First-principles data

When Br1 N1 Zn2 [#156] is calculated with r2SCAN+D4 (remark: doubtful), the direction-averaged hole mass mh (harmonic mean) is 0.237 m0.
We ran r2SCAN meta-GGA on wurtzite AlSb and found that its elastic tensor component C33 is 119.2 GPa, its elastic tensor component C44 is 25.60 GPa, its Poisson's ratio (Voigt–Reuss–Hill average) is 0.261, its Vickers hardness HV from an empirical formula is 4.793 GPa, its longitudinal wave speed cL in a polycrystal is 4.844 km s⁻¹ and its transverse acoustic velocity vT in polycrystalline form is 2.756 km s⁻¹. In the lab, AlSb (F-43m) shows a Poisson's ratio of 0.26 (polycrystal, 298 K), a Knoop hardness of 4 GPa, a longitudinal speed of sound of 4.91 km/s and a transverse speed of sound of 2.84 km/s.
We ran rSCAN on fcc Co (no spin) and found that its density of states N(E) averaged over approximately EF ± 0.4 eV is 2.087 states/eV per atom.
We ran MACE-MPA-0 (machine-learned potential) on MnSnS3 [R3] and found that its formation energy from the elements is -0.44 eV/atom.